According to DFT (r2SCAN), CeRe5B4 (P2/m) has a formation energy of -0.2 eV/atom. At the r²SCAN+D3 level, monoclinic Cl11 Hg5 K1 (C2/m) shows a formation energy of -1.0 eV/atom. According to DFT (r2SCAN), YPtSn (Imm2) has a formation energy of -1.1 eV/atom. According to DFT (r2SCAN), CdPdF6 (R-3) has a formation energy of -1.9 eV/atom. At the r²SCAN+rVV10 level, orthorhombic K1 P1 S1 Se2 (Immm) shows a formation energy of -0.7 eV/atom. At the HSEsol level, hexagonal Cl1 La1 Se1 (P63/mmc) shows a formation energy of -2.3 eV/atom. At the r²SCAN+rVV10 level, ThSnOSe2 (P4/nmm) shows a formation energy of -2.1 eV/atom. According to DFT-PBE, rhombohedral Ca1 Li4 Te3 (R-3m) has a formation energy of -1.2 eV/atom. According to DFT (r2SCAN), rhombohedral C1 Ga1 Nb1 Ti1 (R-3m) has a formation energy of -0.7 eV/atom. According to DFT (r2SCAN), monoclinic Cs6 Fe4 O9 (C2) has a formation energy of -1.7 eV/atom. At the r²SCAN+U level, monoclinic La2NiMnO6 (lanthanum nickel manganese oxide) (C2/m) shows a formation energy of -2.8 eV/atom. According to r²SCAN+rVV10, BaAg2GeSe4 (I222) has a formation energy of -0.8 eV/atom. According to r²SCAN+rVV10, monoclinic K2U2O7 (potassium diuranate) (P21/m) has a formation energy of -3.1 eV/atom. In experiments on K2U2O7 (R-3m), the formation enthalpy is -3250.5 kJ/mol, or -3.0627 eV/atom (298.15 K, solution calorimetry). According to DFT-PBE, hexagonal C2 Mo1 Nb1 (P63/mmc) has a formation energy of -0.2 eV/atom. According to DFT (r2SCAN), tetragonal Fe1 Mn4 Pt5 (P4/mmm) has a formation energy of -0.7 eV/atom. At the DFT (r2SCAN) level, hexagonal Ga2 U1 (P6/mmm) shows a formation energy of -0.4 eV/atom. In the lab, Ga2 U1 (P6/mmm) shows a formation enthalpy of -121 kJ/mol (give or take 0.062, at 298 K, by liquid gallium solution calorimetry). According to r²SCANh, orthorhombic O6 Ra2 Th1 Ti1 (Amm2) has a formation energy of -3.4 eV/atom. According to r²SCAN+rVV10, Lu(OH)3 (P63) has a formation energy of -2.1 eV/atom. According to r²SCAN+rVV10, cubic Li3 Pa1 Se4 (I-43m) has a formation energy of -1.5 eV/atom. At the DFT (r2SCAN) level, CaGe2O5 (P-1) shows a formation energy of -2.3 eV/atom. According to DFT-PBE, SrSeO3 (P21/c) has a formation energy of -1.8 eV/atom. Experiment gives SrSeO3 (phase not stated) a formation enthalpy of -250.4 kcal/mol (298 K). At the DFT (r2SCAN) level, triclinic Ba2 H5 O9 P3 (P1) (no spin) shows a formation energy of -2.1 eV/atom. At the DFT (r2SCAN) level, MgPdCuAu (I-4m2) shows a formation energy of -0.4 eV/atom. At the DFT-PBE level, orthorhombic Pt1 Si1 Y1 (Pnma) shows a formation energy of -1.2 eV/atom. According to DFT (r2SCAN), tetragonal Be3 Ni7 Zn2 (P4/mmm) has a formation energy of -0.3 eV/atom. According to DFT (r2SCAN), tetragonal Kr1 O6 Si3 (I41/amd) has a formation energy of -2.6 eV/atom. At the DFT (r2SCAN) level, Cr3O4(OH)2 (Cm) shows a formation energy of -2.0 eV/atom. According to DFT (r2SCAN), trigonal Ge2 Pt3 Si1 Ti3 (P3m1) has a formation energy of -1.0 eV/atom. At the r²SCAN0 level, tetragonal RbAlF4 (rubidium tetrafluoroaluminate) (P4/mbm) shows a formation energy of -3.8 eV/atom. According to DFT-PBE, CeHfGeH (P4/nmm) has a formation energy of -0.6 eV/atom. At the r²SCAN+U level, Li3Fe2As3O8 (Pm) shows a formation energy of -1.6 eV/atom. According to r²SCAN+rVV10, trigonal Br4 Cl3 Cr3 Te1 (P3m1) has a formation energy of -1.2 eV/atom.